Computed values

A freestanding sheet of tetradymite-type Sb2SeTe2 (3 layers) was studied in LDA (VWN), where its theoretical E_g^dir equals 0.246 eV. Experiment gives bulk Sb2SeTe2 (R-3m) a band gap of 0.34 eV (296 K, optical transmission).